tetragonal FeCl2 in P4_2/mnm, no. 136; GGA-PBE (remark: not the ground state); average volume per atom: 21 A^3/atom [experiment: FeCl2 (R-3m): volume 21.91 Å³/atom (diffraction)]
monoclinic CdZnCl4 in C2/m, no. 12; PBE+D3(BJ); average volume per atom: 23 A^3/atom
PbSnTe2 in P4/mmm; r²SCAN; average volume per atom: 34 A^3/atom
trigonal InAlN2 in P3m1, no. 156; GGA-PBE; average volume per atom: 13 A^3/atom
trigonal In2GaAlN4 in P3m1, no. 156; GGA-PBE; average volume per atom: 14 A^3/atom
tetragonal K2Na2OI2 in I4/mmm, no. 139; MACE-MPA-0 (machine-learned potential); average volume per atom: 32 A^3/atom
B2 AlNi in Pm-3m, no. 221; GGA-PBE; average volume per atom: 12 A^3/atom [experiment: volume 11.96 Å³/atom (diffraction)]
antifluorite Li2Se; r²SCAN; average volume per atom: 18 A^3/atom [experiment: volume 18.05 Å³/atom (diffraction)]
LaScTaNbO8 in Cm; SevenNet-l3i5 (machine-learned potential); average volume per atom: 14 A^3/atom
tetragonal Al2AsP in P-4m2, no. 115; PET-OMAD-S+D3(BJ) (machine-learned potential); average volume per atom: 21 A^3/atom
MgZn3O4 in Pm-3m; vdW-DF-cx; average volume per atom: 10 A^3/atom
rhombohedral BaSr2Pt3Sb3 in R32, no. 155; GGA-PBEsol; average volume per atom: 27 A^3/atom
tetragonal InGa2AsP2 in P4mm, no. 99; PET-OMAD-S (machine-learned potential); average volume per atom: 19 A^3/atom
rhombohedral SnHfGe2 in R3m, no. 160; GGA-PBE; average volume per atom: 29 A^3/atom
Mn6ZnGaN2 in Fm-3m; GGA-PBEsol; average volume per atom: 10 A^3/atom
In2Ga2AlSb5 in C2221; GGA-PBEsol; average volume per atom: 31 A^3/atom
triclinic Ga4AlAs2Sb3 in P1, no. 1; PET-MAD-S 1.6+D3(BJ) (machine-learned potential); average volume per atom: 26 A^3/atom
monoclinic TiGe2O6 in C2, no. 5; LDA; average volume per atom: 14 A^3/atom
MnPtNi6 in P4/mmm; r²SCAN; average volume per atom: 12 A^3/atom
Al3GaTeSe3 in Cm; PBE+D3(BJ); average volume per atom: 26 A^3/atom
B20 CoGe; r²SCAN; average volume per atom: 12 A^3/atom
monoclinic Y2Bi2Se3Te3 in Cm, no. 8; PBE+D3(BJ); average volume per atom: 30 A^3/atom
cubic KRb3H4 in Pm-3m, no. 221; GGA-PBEsol; average volume per atom: 25 A^3/atom
Zr2TiNb3 in P-6m2; r²SCAN; average volume per atom: 19 A^3/atom
orthorhombic Hf2TiN3 in Immm, no. 71; GGA-PBEsol; average volume per atom: 11 A^3/atom
WC-type NbN in P-6m2, no. 187; r²SCAN; average volume per atom: 11 A^3/atom [experiment: volume 10.44 Å³/atom (diffraction)]
tetragonal Al2TaVO8 in I-4, no. 82; LDA+U; average volume per atom: 9 A^3/atom
orthorhombic In2Ga2AsSb3 in Amm2, no. 38; GGA-PBEsol; average volume per atom: 30 A^3/atom
tetragonal Ag2ClI in P4mm, no. 99; GFN1-xTB (tight binding); average volume per atom: 26 A^3/atom
monoclinic K6Au2Si3Ge5 in Pm, no. 6; GGA-PBEsol; average volume per atom: 29 A^3/atom
triclinic Hf2TiGeO8 in P1, no. 1; MACE-MPA-0+D3(BJ) (machine-learned potential); average volume per atom: 11 A^3/atom
AlBN2 in P3m1; PET-OMat-S (machine-learned potential); average volume per atom: 8 A^3/atom